When monoclinic As1 S2 Sb2 (space group C2/m, #12) is calculated with r2SCAN+rVV10 with HSE06 band edges (remark: only lower bounds), the n-type doping limit below the CBM is 0.12 eV. When a self-localized electron in monoclinic Bi2 F2 O9 Rb2 Se3 (space group Cm, #8) is calculated with r2SCAN meta-GGA, the energy gain of the trapped state over the delocalized state is 1.20 eV, the level depth from the CBM (E_CBM − E) is 3.51 eV and the structural distortion energy ΔE_dist is 2.31 eV. When a (001)-oriented orthorhombic Ba1 Br1 H1 O1 surface (space group Pnma, #62) (terminated by Br over BaH, from the bulk band edges) is calculated with r2SCAN meta-GGA, the EA is 1.3 eV. When the (20-1) surface of RbNdW2O8 (space group C2/c) (ending in O (out of 3 O) over 2 O (out of 3 O), W, O, RbNd, O, W, 3 O, 3 O and W) is calculated with r2SCAN meta-GGA (remark: 4f levels left out), the position of filled surface states above the valence band edge is 0.15 eV and the average surface stress (f_xx + f_yy)/2 (positive in tension) is 0.6 N/m. When trigonal Ba2 Bi2 Se5 (space group P-3m1, #164) is calculated with HSE06 hybrid DFT, the theoretical band gap of the monolayer is 1.73 eV. We ran r2SCAN meta-GGA on a (110)-oriented cubic Mg4 Mn6 O15 Rb1 surface (space group Im-3m, #229) (terminated by RbMg2O3 over 2 Mn and, on the other side, terminated by 2 Mn over 4 O) and found that its average surface energy is 1.35 J/m^2 and its mean direction-averaged surface stress (tensile positive) is 0.1 N/m. When O on F's site in Rb2ThF6 (space group P-62m) (site 3f at 0.22 0 0) is calculated with r2SCAN with HSE06 band edges, the N_unpaired (q = +2) is 1, the N_unpaired (q = +1) is 0.00, the N_unpaired (q = 0) is 1 and the N_unpaired (q = -1) is 0.00. We ran r2SCAN meta-GGA on a random solid solution of Ca0.9Ba0.1MoO4 (space group I41/a, #88) and found that its mean nearest-neighbour Ba–O distance is 2.66 Å and its mean nearest-neighbour Ca–O distance is 2.47 Å. We ran r2SCAN with HSE06 band edges on beryllium replacing aluminum in tetragonal Al1 N1 (space group P42/mnm, #136) (optimal growth conditions for forming the defect) (remark: further charges may be stable) and found that its defect formation energy at the valence band maximum (q = 0) is 2.28 eV and its defect formation energy at the valence band maximum (q = -1) is 3.82 eV. We ran r2SCAN meta-GGA on a (0001)-oriented hexagonal P1 Sn2 Ti6 surface (space group P-62m, #189) (terminated by Ti3P over Ti3Sn2) and found that its work function Φ is 2.7 eV. When a (100)-oriented monoclinic Ge2 O6 Ti1 surface (space group C2/c, #15) (terminated by half a plane of O over Ge, half a plane of O and O, from the bulk band edges) is calculated with r2SCAN meta-GGA, the EA is 4.5 eV. We ran r2SCAN meta-GGA on the (10-1) surface of CuMn(PO4)2 (space group P21/m) (ending in 2 O over O, from the bulk band edges) and found that its EA is 7.0 eV. When a (001)-oriented monoclinic In1 S1 Te1 surface (space group P21/c, #14) (terminated by In1 S1 Te1 over In1 S1 Te1, from the bulk band edges) is calculated with HSE06 hybrid DFT, the ionisation energy is 5.5 eV. We ran r2SCAN+rVV10 with HSE06 band edges on S vacancy in InS (space group R3m) (site 3a at 0 0 0.5, in the growth that favours it most) and found that its defect formation energy at the valence band maximum (q = +2) is 1.70 eV, its defect formation energy at the valence band maximum (q = 0) is 1.09 eV, its defect formation energy at the valence band maximum (q = -1) is 2.57 eV and its defect formation energy at the valence band maximum (q = -2) is 4.34 eV. When the (11-2) surface of Cu3GaAl2Se6 (space group C2) (ending in 3 Se over 3 Al, 3 Se and Ga2Al, from the bulk band edges) is calculated with HSE06 hybrid DFT, the EA is 4.0 eV. When As on Si's site next to Cl on C's site in 4H-SiC (space group P63mc) is calculated with HSE06 hybrid DFT (remark: As_Si–Cl_C(+4) may not be converged), the complex binding energy (positive = bound) for Fermi level at the valence band maximum is -2.07 eV. We ran r2SCAN meta-GGA on a (110)-oriented cubic Ag2 F7 Zn2 surface (space group Fd-3m, #227) (terminated by half a plane of AgZn over 2 F) and found that its site-projected magnetic moment of the outermost Ag atoms is 0.48 μ_B. We ran r2SCAN with HSE06 band edges on interstitial selenium in tetragonal Ga2 Se1 Si1 (space group I-42d, #122) (remark: further charges may be stable) and found that its zero-phonon line for hole capture in charge state -2 is 1.38 eV, its Franck–Condon shift for hole capture at charge -2 is 0.67 eV, its peak emission energy E_em for hole capture at charge -2 (if radiative) is 0.71 eV and its 300 K emission peak width (FWHM) for capture of a VBM hole by the -2 charge state is 0.44 eV. When antisite erbium on the neodymium sublattice in monoclinic Er3 Nd1 S6 (space group P21/m, #11) is calculated with HSE06 hybrid DFT (remark: 4f levels left out), the ε(2+/0) − E_v is 0.13 eV and the E_c − ε(2+/0) is 1.67 eV. When scandium replacing tungsten in 2H-WSe2 is calculated with r2SCAN+rVV10 with HSE06 band edges (remark: further charges may be stable), the ε(0/-) − E_v is 0.43 eV, the E_c − ε(0/-) is 1.07 eV, the ε(-/2-) − E_v is 0.82 eV and the E_c − ε(-/2-) is 0.68 eV. When a (110)-oriented tetragonal As1 Bi1 O4 surface (space group I41/a, #88) (terminated by 2 O over BiAs) is calculated with r2SCAN meta-GGA, the theoretical surface gap is 3.19 eV. When a (001)-oriented triclinic S3 Sb16 Se21 surface (space group P-1, #2) (terminated by 3 Se over S and 4 Sb, from the bulk band edges) is calculated with HSE06 hybrid DFT, the ionisation energy is 5.5 eV. We ran r2SCAN meta-GGA on a (100)-oriented monoclinic Bi2 La1 Rh2 surface (space group P21/m, #11) (terminated by Bi over RhBi) and found that its work function Φ is 4.0 eV. When the (110) surface of M-type LuTaO4 (space group C2/c) (ending in LuO over O, from the bulk band edges) is calculated with HSE06 hybrid DFT, the EA is 0.8 eV. When a (100)-oriented orthorhombic O3 Sr2 Zn1 surface (space group Pnma, #62) (terminated by O over Sr, from the bulk band edges) is calculated with HSE06 hybrid DFT, the EA is 1.3 eV. When interstitial nitrogen in monoclinic Ga7 N8 Sc1 (space group Cm, #8) (optimal growth conditions for forming the defect) is calculated with r2SCAN with HSE06 band edges, the formation energy with the Fermi level at midgap is 4.76 eV. When interstitial aluminum diffusion in fluorite-type CaF2 (q = +3) is calculated with r2SCAN meta-GGA (remark: 2 of the search's elastic bands or relaxations gave no result, which could hide a lower path; this method missed its lab check), the E_mig for diffusion in three dimensions is 1.90 eV. When antimony replacing germanium in tetragonal Cu1 Ge1 In1 Se4 (space group I-4, #82) is calculated with r2SCAN+rVV10 with HSE06 band edges, the ε(+/0) − E_v is 0.81 eV, the E_c − ε(+/0) is 0.93 eV, the ε(0/-) − E_v is 0.90 eV and the E_c − ε(0/-) is 0.83 eV. When Ca2 Cu1 P3 Zn2 (P63/mmc) is measured, the volume is 19.04 Å³/atom (diffraction). We ran r2SCAN meta-GGA on hexagonal Ca2 Cu1 P3 Zn2 (space group P63/mmc, #194) and found that its mean atomic volume is 19 Å³ per atom. We ran r2SCAN with HSE06 band edges on a missing magnesium atom in tetragonal Mg5 S4 Se1 (space group I4/mmm, #139) (Wyckoff position 2a (0, 0, 0)) and found that its N_unpaired (q = -1) is 1 and its N_unpaired (q = -2) is 0.00. We ran r2SCAN with HSE06 band edges on interstitial hydrogen in cubic Li2 Mg1 Si1 (space group P-43m, #215) (optimal growth conditions for forming the defect) and found that its defect formation energy at the valence band maximum (q = +1) is 1.21 eV and its defect formation energy at the valence band maximum (q = -1) is 1.56 eV. We ran r2SCAN meta-GGA on a (100)-oriented maricite-type AgMgVO4 surface (terminated by half a plane of Mg over 3 O) and found that its surface energy σ is 0.9 J/m^2.